First-principles data

| Compound | Symmetry | Case | Functional | Remark | Result | measured |
|---|---|---|---|---|---|---|
| (011)-oriented La2Ni2Zn surface | Immm, No. 71 | - | PET-MAD (on structures that it relaxed, not DFT) | - | activation energy for dissociative chemisorption of NH3(g) (ML potential energies and geometries) 0.00 eV; dissociation barrier of adsorbed NH3 (MLIP, on MLIP-relaxed structures) 0.34 eV | - |
| melilite-type Ca2BeSi2O7 | - | - | r²SCAN | - | heat of formation -3.2 eV atom⁻¹ | - |
| BiSbS3 | Pnma, No. 62 | - | r2SCAN+rVV10 | - | atomic volume 25 A^3/atom | - |
| post-anneal Si (20 nm layer with [P] = 1×10²¹ cm⁻³, substrate [B] = 1×10¹⁸ cm⁻³, T = 1250 °C, t = 0.003 s) | - | - | r2SCAN solubility by mass action in a pair-diffusion simulation | - | active surface doping concentration 33.8 10¹⁹ cm⁻³ | - |
| LiMoN2 | R3m, No. 160 | - | r2SCAN+rVV10 | - | heat of formation -0.7 eV atom⁻¹ | LiMoN2 (R3): formation enthalpy -390 kJ/mol (high-temperature calorimetry) |
| ZrVGe | I4/mmm, No. 139 | - | r2SCAN+rVV10 | - | volumetric mass density 7.00 g/cc; energy above the convex hull of competing phases -82 meV/atom; cohesive energy 5.77 eV atom⁻¹; density of states at the Fermi level 0.34 per eV per atom | - |
| CuGaSe2 doped to 10^19 cm⁻³ with beryllium and prepared at a growth temperature of 880 °C, a copper share of 1 and an anion share of 0.62 | - | - | HSE (33% exact exchange) | - | acceptor ionization energy 0.0408 eV | - |
| NV⁻ in diamond with cap Ge and side Ge at (+1, +1, 0)% strain, 0.57% ¹³C | - | - | VASP (PBE) and PyCCE | - | nuclear-spin memory qubits per defect center 0.150; effective transverse relaxation time T2* 4.08 µs; T2 (Hahn echo) 1.70 ms | - |
| TlO(NO3) | Pcca, No. 54 | - | HSE06 | - | computed lowest direct bandgap 1.42 eV | - |
| KCl3 | Pa-3, No. 205 | - | r2SCAN+rVV10 | - | hole self-trapping energy 1.00 eV; hole polaron level depth (ε_pol − E_VBM) 2.28 eV; hole hopping activation energy Ea 0.10 eV | - |
| CsAu2Sn2 | I4/mmm, No. 139 | - | r²SCAN | - | volumetric mass density 8.04 g/cc; energy above the convex hull of competing phases 79 meV/atom; cohesive energy 3.05 eV atom⁻¹; density of states at the Fermi level 0.41 per eV per atom | - |
| KAlPH | P3m1 | - | r2SCAN+rVV10 | - | heat of formation -0.6 eV atom⁻¹ | - |
| BaY2MgO5 | Immm, No. 71 | - | r²SCAN | - | shear modulus 81 GPa; elastic modulus (E) 203 GPa | - |
| Ba2Sr2Cu13 | R-3m, No. 166 | - | PBE | - | heat of formation 0.0 eV atom⁻¹ | - |
| PbSbF9 | C2/c, No. 15 | - | optB86b-vdW | - | volumetric mass density 5.22 g/cc; energy above the convex hull of competing phases 20 meV/atom | - |
| BaSrScAlPo5 | Pnma, No. 62 | - | r2SCAN+rVV10 | - | atomic volume 36 A^3/atom | - |
| Zr4Pd12H | P3m1 | no spin | r²SCAN | - | volumetric mass density 10.53 g/cc; cohesive energy 5.14 eV atom⁻¹; density of states at the Fermi level 0.206 per eV per atom | - |
| Sc2Ir3Ga | P63/mmc, No. 194 | - | r²SCAN | - | atomic volume 16 A^3/atom | - |
| (0001)-oriented Na2SnCl6 surface | R-3, No. 148 | against: GaAs | band alignment (HSE06, as a correction to r2SCAN+rVV10) | - | ΔEc relative to GaAs (HSE06) -0.62 eV; HSE06 hole injection barrier from GaAs 3.64 eV; lowest carrier injection barrier from GaAs calculated with the HSE06 hybrid functional -0.62 eV | - |
| zircon-type ScPO4 | - | - | r²SCAN | - | atomic volume 10 A^3/atom | volume 10.50 Å³/atom (diffraction) |
| (10-11)-oriented ordered Hg0.75Zn0.25 surface | P63/m, No. 176 | - | r²SCAN | - | specific surface energy 0.3 J m-2 | - |
| hydrogen at 290 °C in copper with 100 ppm added titanium | - | - | PBE with harmonic solubility and trapping | - | decimal logarithm of the effective Sieverts solubility in mol·m⁻³·Pa^(−1/2) -4.55 | - |
| half-Heusler YPdSb | F-43m | (210) surface | r2SCAN+rVV10 | - | specific surface energy 1.5 J m-2 | - |
| (331)-oriented LaRh surface | Fm-3m, No. 225 | - | PBE | - | specific surface energy 0.7 J m-2 | - |
| LaI2 | C2/m, No. 12 | - | r2SCAN+rVV10 | - | heat of formation -1.6 eV atom⁻¹ | - |
| NiPdO4 | P2/m, No. 10 | - | r2SCAN+rVV10 | - | atomic volume 10 A^3/atom | - |
| RbLaPt4 | R-3m, No. 166 | - | r²SCAN | - | heat of formation -0.7 eV atom⁻¹ | - |
| LaOs2P2 | I4/mmm, No. 139 | - | PBE | - | atomic volume 18 A^3/atom | - |
| TiGeTe | P4/nmm, No. 129 | - | r²SCAN | - | magnetic moment 0.0 μB per atom | - |
| TaCoAs | Pnma, No. 62 | - | r²SCAN | - | heat of formation -0.4 eV atom⁻¹ | - |
| InAs/AlIn3As4 (cation first, ε = +0.25% in AlIn3As4) | - | - | VASP (PBE) | positive if it keeps its carrier in the second material | VB offset -0.213 eV; conduction band offset (CBO) -0.324 eV | - |
| BaTh2N3 | P-3m1 | (01-12) surface | PBE | - | specific surface energy 0.7 J m-2 | - |